At the r2SCAN level, Hf5ZrC4N2 (P3m1) shows a density of states within about 0.4 eV of the Fermi level of 0.161 states/eV per atom.
At the r2SCAN+rVV10 level, IrNi5 (Amm2) shows a density of states within about 0.4 eV of the Fermi level of 1.292 states/eV per atom, a spin polarisation near the Fermi level of -63.74 % and a largest spin moment on one atom of 0.889 μB.
According to LDA, Ga incorporated on the B sublattice in TiCuB (Cmcm) (1 in 10) has a density of states within about 0.4 eV of the Fermi level of 0.345 states/eV per atom.
At the LDA level, SnGe2Si4 (P1) shows a density of states within about 0.4 eV of the Fermi level of 0.100 states/eV per atom.
According to PBEsol, Cd substituting for Cr in C15 NbCr2 (Fd-3m) (1 in 16) has a density of states within about 0.4 eV of the Fermi level of 0.994 states/eV per atom.
At the vdW-DF2 level, a neutral Ir vacancy (site 3 of 3) in Ti6WIr5 (Cmmm) (36-atom cell) shows a density of states within about 0.4 eV of the Fermi level of 0.813 states/eV per atom.
According to PBEsol, Ta2TiO6 (C2/m) has a density of states within about 0.4 eV of the Fermi level of 0.473 states/eV per atom, a spin polarisation near the Fermi level of 4.19 % and a largest spin moment on one atom of 0.370 μB.
At the HSE06 level, Sr2AgZn4Ga3 (C222) shows a density of states within about 0.4 eV of the Fermi level of 0.365 states/eV per atom.
According to rev-vdW-DF2, Sc8Pt4Cu2ZnCd (P2/m) has a density of states within about 0.4 eV of the Fermi level of 0.683 states/eV per atom.
At the r2SCAN+D3(BJ)-ATM level, Sc5Ge3 (Fmmm) shows a density of states within about 0.4 eV of the Fermi level of 0.936 states/eV per atom.
According to MS1, YTiO3 (R3c) has a density of states within about 0.4 eV of the Fermi level of 0.119 states/eV per atom, a spin polarisation near the Fermi level of 98.76 %, a largest spin moment on one atom of 0.849 μB and an energy of mixing from Ti2O3 and Y2O3 in the R-3c structure of 2.503 meV/atom. Experiment gives YTiO3 (Pnma) an ordered moment of 0.753 μB (for Ti, the component along the 7.6 Å axis, at 2 K, by neutron diffraction, on a powder).
According to vdW-DF-cx, neutral interstitial C in chromium monosilicide (P4/nmm) (32-atom cell) has a density of states within about 0.4 eV of the Fermi level of 0.473 states/eV per atom.
According to PBEsol, Hf10In3Sb3 (P-62m) has a density of states within about 0.4 eV of the Fermi level of 0.636 states/eV per atom.
At the BEEF-vdW level, Pt6Pd4Si5 (C2) shows a density of states within about 0.4 eV of the Fermi level of 0.346 states/eV per atom.
According to PBEsol, In incorporated on the Ga sublattice (site 2 of 3) in Zr2RuGa8 (P4/mmm) (1 in 32) has a density of states within about 0.4 eV of the Fermi level of 0.372 states/eV per atom.
According to PBEsol, Ti2VSi6 (C222) has a density of states within about 0.4 eV of the Fermi level of 0.372 states/eV per atom.
According to r2SCAN+SOC, Pt2Ag (I4/mmm) has a density of states within about 0.4 eV of the Fermi level of 0.847 states/eV per atom.
According to HSE12s, a neutral H interstitial in CaPt3B (P-6m2) (30-atom cell) has a density of states within about 0.4 eV of the Fermi level of 0.171 states/eV per atom.
According to HSE12, TaPt (P4/nmm) has a density of states within about 0.4 eV of the Fermi level of 0.314 states/eV per atom.
According to r2SCAN, Mg2FeO4 (Fddd) has a density of states within about 0.4 eV of the Fermi level of 0.386 states/eV per atom, a spin polarisation near the Fermi level of 99.99 % and a largest spin moment on one atom of 3.320 μB.
At the HLE17 level, Ca incorporated on the K sublattice in CsKIn2Pb2 (P4mm) (1 in 4) (remark: doubtful) shows a density of states within about 0.4 eV of the Fermi level of 0.234 states/eV per atom.
According to PBEsol, CrTa2NbC4 (R3m) has a density of states within about 0.4 eV of the Fermi level of 0.434 states/eV per atom, a spin polarisation near the Fermi level of 18.31 % and a largest spin moment on one atom of 1.561 μB.
At the r2SCAN+D3(BJ) level, Ti3Ru8Al5 (I4mm) shows a density of states within about 0.4 eV of the Fermi level of 0.633 states/eV per atom.
At the r2SCAN+rVV10 level, Fe incorporated on the Ru sublattice in ruthenium(III) iodide (P63/mcm) (1 in 6) (remark: doubtful: the cells may be in different spin or electronic states, so their differences needn't come from the stated change) shows a density of states within about 0.4 eV of the Fermi level of 0.633 states/eV per atom.
According to PBEsol, Ge substituting for C (site 4 of 8) in Ta4MoSi3C8 (P3m1) (1 in 24) has a density of states within about 0.4 eV of the Fermi level of 0.377 states/eV per atom.
According to LDA, a neutral Ge vacancy (site 3 of 3) in Ge5Si2C (Cmm2) (32-atom cell) has a density of states within about 0.4 eV of the Fermi level of 0.260 states/eV per atom.
At the HSE06 level, PdSi (P4/nmm) shows a density of states within about 0.4 eV of the Fermi level of 0.208 states/eV per atom.
According to MS1, P substituting for Te (site 1 of 2) in Sc4SiTe3 (I4/mmm) (1 in 15) has a density of states within about 0.4 eV of the Fermi level of 0.410 states/eV per atom.
According to PBEsol, a neutral C-on-N antisite defect (site 2 of 3) in Hf2Zr4CN5 (Pmmm) (48-atom cell) has a density of states within about 0.4 eV of the Fermi level of 0.297 states/eV per atom.
According to WC, In incorporated on the Ge sublattice in Hf2PdGe2 (P4/mbm) (1 in 12) has a density of states within about 0.4 eV of the Fermi level of 0.434 states/eV per atom.
At the PBEsol level, MgHfTi2C (P4/mmm) shows a density of states within about 0.4 eV of the Fermi level of 0.631 states/eV per atom.
At the r2SCAN level, Ca2Ni4ZnP3 (P-4m2) shows a density of states within about 0.4 eV of the Fermi level of 0.509 states/eV per atom.